Computed values

hybrid DFT (HSE06) run on ZnGa2GeN4 (I-42m, tetragonal) finished: theoretical bandgap energy = 3.04 eV; vs measured: ZnGa2GeN4 (alloy, P63mc): band gap = 3.02 eV
DFT (r2SCAN) run on hexagonal ZrP (P63/mmc), (10-12) surface finished: WF = 3.18 eV
r2SCAN+DMFT at 600 K with a fixed double counting run on Co8N (Fm-3m, cubic) finished: magnetic-ion share of the DMFT DOS at the gap edge where that share is smaller (0 if gapless or if a wide band sets the gap) = 0.00 %
diffusion Monte Carlo on cohesion (with LDA's fixed nodes) run on Ba2Ca2P2O (I4/mmm, tetragonal) finished: DMC cohesive energy = 4.20 eV/atom